PBEsol predicts that RbKZnSn in P21/m (+3.6% biaxial strain in the (001) plane, other dimensions held) (remark: without LO-TO splitting) has a highest zone-center phonon frequency of 225 cm-1.
r²SCAN gives tetragonal AgCu₈ in I4/mmm, tetragonal (+2.4% biaxial strain in the (001) plane) (remark: without LO-TO splitting) a highest zone-center phonon frequency of 249 cm-1.
LDA predicts that AuIn2 in Fm-3m (+1% biaxial strain in the (110) plane, other dimensions held) (remark: without LO-TO splitting) has a highest zone-center phonon frequency of 133 cm-1.
PET-OMat-S (machine-learned potential) gives TiCoGe in P-62m (remark: without LO-TO splitting) a highest zone-center phonon frequency of 303 cm-1.
PBEsol predicts that monoclinic BaSn₂Te₄Tl₂ in C2/m, monoclinic (-1.5% uniaxial strain along [010]) (remark: without LO-TO splitting) has a highest zone-center phonon frequency of 145 cm-1.
r²SCAN+D3(BJ)-ATM gives wakefieldite (O₄VY) (remark: without LO-TO splitting) a highest zone-center phonon frequency of 919 cm-1. Experiment gives it a highest zone-centre phonon of 892 cm⁻¹ (Raman scattering).
PBEsol gives rhombohedral GeTe (+5.4% shear strain between [11-20] and [1-100]) (remark: without LO-TO splitting) a highest zone-center phonon frequency of 124 cm-1. In the lab, unstrained GeTe (rhombohedral, R3m) shows a highest zone-centre phonon of 123 cm⁻¹ (A1 mode, Raman).
PET-OMat-S (machine-learned potential) predicts that WMoTaC3 in P-6 (on the lattice of WMoCrC3) (remark: without LO-TO splitting) has a highest zone-center phonon frequency of 727 cm-1.
r²SCAN gives orthorhombic ordered Mg₀.₅Zn₀.₅S₀.₇₅Te₀.₂₅ in Cmmm, orthorhombic (on the lattice of Mg2Cd2S3Te) (remark: without LO-TO splitting) a highest zone-center phonon frequency of 260 cm-1.
CHGNet 0.3.0 (machine-learned potential) gives Rb2CsKAg4S4 in C2/m (remark: without LO-TO splitting) a highest zone-center phonon frequency of 209 cm-1.
r²SCAN predicts that cuprite Cu₂O (-3% uniaxial strain along [110]) (remark: without LO-TO splitting) has a highest zone-center phonon frequency of 652 cm-1. When unstrained Cu2O (cuprite, Pn-3m) is measured, the highest zone-centre phonon is 605 cm⁻¹ (single crystal, infrared reflectance with Kramers-Kronig transformation).
HSE06 gives tetragonal FeMn₂Zn in P4/mmm, tetragonal (remark: doubtful: it relaxed to a cell whose proportions differ from the given one's by over 8%; without LO-TO splitting) a highest zone-center phonon frequency of 243 cm-1.
PBEsol predicts that tetragonal LaVO4 in I41/amd (+3% uniaxial strain along [001]) (remark: without LO-TO splitting) has a highest zone-center phonon frequency of 865 cm-1. As measured, unstrained LaVO4 (P21/c) has a highest zone-centre phonon of 882 cm⁻¹ (single crystal, polarized Raman).
r²SCAN gives triclinic Cl₃HgINa₂ in P1, triclinic (on the lattice of Ag2HgCl3I) (remark: without LO-TO splitting) a highest zone-center phonon frequency of 256 cm-1.
PBEsol predicts that monoclinic GeMgO₈P₂ in C2/m, monoclinic (-1% uniaxial strain along [001]) (remark: without LO-TO splitting) has a highest zone-center phonon frequency of 1223 cm-1.
EAM (force field) gives FePt2Ni in P4/mmm (+1% biaxial strain in the (001) plane, other dimensions held) (remark: without LO-TO splitting) a highest zone-center phonon frequency of 231 cm-1.
GFN1-xTB (tight binding) predicts that orthorhombic ordered Ga₀.₂₅In₀.₇₅N in Pmn2₁, orthorhombic (remark: without LO-TO splitting) has a highest zone-center phonon frequency of 460 cm-1.
PET-OMAD-S (machine-learned potential) gives trigonal ordered Hg₀.₅Zn₀.₅S in P3m1, trigonal (remark: without LO-TO splitting) a highest zone-center phonon frequency of 324 cm-1.
PBEsol gives Cu4SnSiS6 in Cm (-3.6% biaxial strain in the (001) plane) (remark: without LO-TO splitting) a highest zone-center phonon frequency of 542 cm-1.
r²SCAN gives AgSr2LaSe4 in P2/m (remark: without LO-TO splitting) a highest zone-center phonon frequency of 175 cm-1.
HSE06 predicts that hexagonal GeNV₂ in P6₃/mmc, hexagonal (on the lattice of Ti2GeN) (remark: without LO-TO splitting) has a highest zone-center phonon frequency of 572 cm-1.
r²SCAN predicts that tetragonal FeLuOY₂ in P4/mmm, tetragonal (at 15 GPa) (remark: without LO-TO splitting) has a highest zone-center phonon frequency of 531 cm-1.
r²SCAN predicts that Cu2ZnGeSeSTe2 in Cm (remark: without LO-TO splitting) has a highest zone-center phonon frequency of 301 cm-1.
CAM-B3LYP gives orthorhombic O₂Sn in Pbca, orthorhombic (remark: doubtful: this method may have relaxed the cell to another structure than the given one; without LO-TO splitting) a highest zone-center phonon frequency of 750 cm-1. Experiment gives O2Sn (rutile, P42/mnm) a highest zone-centre phonon of 777 cm⁻¹ (single crystal, B2g mode).